Computed values

At the HSE level, ordered Zr0.5Ti0.5O2 (100) in P-421m (9.4-Å-thick slab) shows a calculated bandgap of 4.6 eV. Measurements on bulk Zr0.5Ti0.5O2 (alloy, Pbcn) find a band gap of 3.65 eV (diffuse reflectance at room temperature).
At the optB86b-vdW level, Co2HfSi2 in I4/mmm shows an electronic density of states near the Fermi level (within about 0.4 eV) of 0.557 states/eV per atom.
According to r²SCAN, the (100) surface of BaAg2InSe4 in I-42m (7.2 Å film) has an electronic density of states near the Fermi level (within about 0.2 eV) of 0.807 states/eV per atom.
According to GGA-PBEsol, intermetallic Ca8Rh (111) in Fm-3m (12.7-Å-thick slab) has an E_surf of 0.4 J/m².
According to r²SCAN, a neutral vanadium antisite on the Ti site in tantalum titanium vanadium carbide Ta3TiVC5 in R3m (pure-element reservoirs, 40-atom supercell) has an energy of formation of 1.3 eV.
At the GGA-PBEsol level, Ga4AlP3Sb2 in Cm shows an effective mass of electrons of 0.23 mₑ.
According to r2SCAN+rVV10, substitutional Si on the O site (Si_O) (next to 1 Zr) in Ruddlesden-Popper Ba2ZrO4 (sublattice concentration 1/20) has a net μ_spin per cell of 2 μ_B and a maximum site-projected spin moment of 0.925 μ_B.
According to r2SCAN+rVV10, a neutral In antisite on the Al site (In_Al) (next to 3 As and 1 P) in In3AlP3As in Cm (pure-element reservoirs, 32-atom supercell) has an energy of formation of 0.7 eV.